[PET-MAD-S 1.6 (machine-learned potential)] MgCu2-type BaPt2: shear modulus (Hill average) = 39.80 GPa, Young's modulus (Hill average) = 106.6 GPa, elastic constant C11 = 148.9 GPa, elastic constant C12 = 91.59 GPa, elastic constant C44 = 49.61 GPa, Poisson's ratio (Hill average) = 0.340
[GFN1-xTB (tight binding)] Al3 As2 P1 (P3m1, no. 156), with the lattice vectors of Ga3PAs2: shear modulus (Hill average) = 26.05 GPa, Young's modulus (Hill average) = 64.76 GPa, elastic constant C11 = 82.00 GPa, elastic constant C12 = 27.94 GPa, elastic constant C13 = 19.09 GPa, elastic constant C33 = 82.12 GPa
[PET-OMat-S+D3(BJ) (machine-learned potential)] BiSbSe3 (Cm): shear modulus (Hill average) = 19.72 GPa, Young's modulus (Hill average) = 50.28 GPa
[EAM (force field)] Mo5 Ti3 (C2/m, no. 12): shear modulus (Hill average) = 85.99 GPa, Young's modulus (Hill average) = 223.6 GPa
[PBEsol] rock-salt MgS (Fm-3m): shear modulus (Hill average) = 54.95 GPa, Young's modulus (Hill average) = 133.7 GPa, elastic constant C11 = 153.2 GPa, elastic constant C12 = 41.09 GPa, elastic constant C44 = 54.21 GPa
[GFN1-xTB (tight binding)] R8 Si (R-3, no. 148): shear modulus (Hill average) = 43.42 GPa, Young's modulus (Hill average) = 108.5 GPa, energy relative to the diamond structure = 177.4 meV/atom, Poisson's ratio (Hill average) = 0.249, Vickers hardness (empirical estimate) = 6.557 GPa, longitudinal speed of sound in a polycrystal = 7.443 km/s [experiment: Si (Fd-3m): shear modulus = 68.9 GPa, Young's modulus = 160 GPa (roughly), Vickers hardness = 12 GPa, longitudinal speed of sound = 9.04 km/s; Si (diamond cubic, Fd-3m): Poisson's ratio = 0.28 (300 K, (100) orientation)]
[PBEsol] chalcopyrite ZnSnAs2 (I-42d, no. 122): shear modulus (Hill average) = 31.97 GPa, Young's modulus (Hill average) = 81.64 GPa, elastic constant C11 = 88.43 GPa, elastic constant C12 = 47.27 GPa, elastic constant C13 = 46.69 GPa, elastic constant C33 = 90.79 GPa [experiment: Young's modulus = 98 GPa]
[PET-OMat-S (machine-learned potential)] Al1 N5 Nb4 (C2/m, no. 12): shear modulus (Hill average) = 122.0 GPa, Young's modulus (Hill average) = 315.7 GPa, Poisson's ratio (Hill average) = 0.294, longitudinal speed of sound in a polycrystal = 7.530 km/s, transverse speed of sound in a polycrystal = 4.065 km/s, elastic Debye temperature = 616.0 K
[LDA] Li8GeO6 (P63cm): shear modulus (Hill average) = 57.87 GPa, Young's modulus (Hill average) = 142.3 GPa, elastic constant C11 = 160.3 GPa, elastic constant C12 = 53.13 GPa, elastic constant C13 = 50.81 GPa
[PET-MAD-S 1.6+D3(BJ) (machine-learned potential)] In2 S1 Se1 (R3m, no. 160): shear modulus (Hill average) = 16.26 GPa, Young's modulus (Hill average) = 41.48 GPa, elastic constant C11 = 74.59 GPa, elastic constant C12 = 26.21 GPa, elastic constant C13 = 13.56 GPa, elastic constant C33 = 39.39 GPa
[PET-OMat-S (machine-learned potential)] As1 K1 Mg1 (P4/nmm, no. 129): shear modulus (Hill average) = 17.70 GPa, Young's modulus (Hill average) = 43.29 GPa, elastic constant C11 = 62.67 GPa, elastic constant C12 = 8.54 GPa, elastic constant C13 = 14.51 GPa, elastic constant C33 = 37.82 GPa
[PET-MAD-S 1.6 (machine-learned potential)] C4 Nb1 Ta3 (Cmmm, no. 65): shear modulus (Hill average) = 136.1 GPa, Young's modulus (Hill average) = 345.2 GPa, Poisson's ratio (Hill average) = 0.268, longitudinal speed of sound in a polycrystal = 5.806 km/s, transverse speed of sound in a polycrystal = 3.268 km/s, elastic Debye temperature = 484.7 K
[PET-OMat-S (machine-learned potential)] MgHg5S6 (Cm): shear modulus (Hill average) = 16.68 GPa, Young's modulus (Hill average) = 45.09 GPa
[PBEsol] chalcopyrite AgGaSe2 (I-42d, no. 122): shear modulus (Hill average) = 18.66 GPa, Young's modulus (Hill average) = 50.77 GPa, elastic constant C11 = 79.51 GPa, elastic constant C12 = 53.90 GPa, elastic constant C13 = 52.39 GPa [experiment: C11 = 80.1 GPa (inelastic neutron scattering), C12 = 51.6 GPa (inelastic neutron scattering), C13 = 52.6 GPa (inelastic neutron scattering)]
[PET-MAD-S 1.6 (machine-learned potential)] Mo1 O6 Te1 (P4/mmm, no. 123): shear modulus (Hill average) = 127.6 GPa, Young's modulus (Hill average) = 315.9 GPa, elastic constant C11 = 569.0 GPa, elastic constant C12 = 16.63 GPa, elastic constant C13 = 19.39 GPa, elastic constant C33 = 560.2 GPa
[PBE] Ca3SiS (Pm-3m): shear modulus (Hill average) = 27.94 GPa, Young's modulus (Hill average) = 68.23 GPa, elastic constant C11 = 109.3 GPa, elastic constant C12 = 6.46 GPa, elastic constant C44 = 18.11 GPa
[MACE-MPA-0 (machine-learned potential)] Ge1 Hf2 N4 (P21/m, no. 11): shear modulus (Hill average) = 43.12 GPa, Young's modulus (Hill average) = 112.4 GPa, Poisson's ratio (Hill average) = 0.303, longitudinal speed of sound in a polycrystal = 4.422 km/s, transverse speed of sound in a polycrystal = 2.349 km/s, elastic Debye temperature = 318.7 K
[MACE-MPA-0 (machine-learned potential)] N1 Si1 Ta1 Zr1 (R3m, no. 160): shear modulus (Hill average) = 41.43 GPa, Young's modulus (Hill average) = 112.3 GPa, elastic constant C11 = 229.9 GPa, elastic constant C12 = 129.3 GPa, elastic constant C13 = 115.2 GPa, elastic constant C33 = 114.4 GPa
[PBEsol] GaB3Sb4 (Amm2): shear modulus (Hill average) = 57.67 GPa, Young's modulus (Hill average) = 141.2 GPa, Poisson's ratio (Hill average) = 0.224, Vickers hardness (empirical estimate) = 8.709 GPa, longitudinal speed of sound in a polycrystal = 5.201 km/s, transverse speed of sound in a polycrystal = 3.101 km/s
[PBE] As1 Ga2 In1 P2 (Imm2, no. 44): shear modulus (Hill average) = 39.16 GPa, Young's modulus (Hill average) = 97.77 GPa
[LDA] S2 Se1 Sn3 (P-3m1, no. 164), with the lattice vectors of Pb3S2Se: shear modulus (Hill average) = 31.03 GPa, Young's modulus (Hill average) = 76.03 GPa, elastic constant C11 = 85.57 GPa, elastic constant C12 = 21.75 GPa, elastic constant C13 = 31.70 GPa, elastic constant C33 = 73.45 GPa
[PET-OMAD-S (machine-learned potential)] Al2 Sc1 (Fd-3m, no. 227), with the lattice vectors of YAl2: shear modulus (Hill average) = 43.89 GPa, Young's modulus (Hill average) = 104.5 GPa, elastic constant C11 = 121.0 GPa, elastic constant C12 = 23.75 GPa, elastic constant C44 = 40.98 GPa, Poisson's ratio (Hill average) = 0.190
[PET-OMat-S (machine-learned potential)] Al2 Ga1 N3 (I-4m2, no. 119): shear modulus (Hill average) = 117.6 GPa, Young's modulus (Hill average) = 290.5 GPa, elastic constant C11 = 372.0 GPa, elastic constant C12 = 41.24 GPa, elastic constant C13 = 136.3 GPa, elastic constant C33 = 275.6 GPa
[PET-OMat-S (machine-learned potential)] Co3 Nb2 Ru3 (P-4m2, no. 115): shear modulus (Hill average) = 101.3 GPa, Young's modulus (Hill average) = 264.7 GPa, elastic constant C11 = 302.1 GPa, elastic constant C12 = 188.4 GPa, elastic constant C13 = 189.2 GPa, elastic constant C33 = 313.3 GPa